Na2B2O4(OH)4·6H2O (P-1): calculated and measured properties

### Formation energy
| source | value | notes |
|---|---|---|
| MACE-MPA-0+D3(BJ) (machine-learned potential) | -1.434 eV/atom | calculated |
| r2SCAN+rVV10 | -1.313 eV/atom | calculated |
| PBE+D3(BJ) | -1.281 eV/atom | calculated |
| experiment | -504.8 kcal/mol for NaBO3(H2O)4, or -1.288 eV/atom | formation enthalpy, 298 K |
| experiment | -2114.2 kJ/mol for NaBO3(H2O)4, or -1.289 eV/atom | formation enthalpy, 298 K |

### Highest zone-center phonon (calculated without LO-TO splitting)
| source | value | notes |
|---|---|---|
| r2SCAN+rVV10 | 3722 cm⁻¹ | calculated |
| experiment | 3590 cm⁻¹ | powder, Raman and infrared spectroscopy |

### Density
| source | value | notes |
|---|---|---|
| r2SCAN+rVV10 | 1.84 g/cm³ | calculated |
| PBE+D3(BJ) | 1.8 g/cm³ | calculated |
| experiment | 1.7 g/cm³ | - |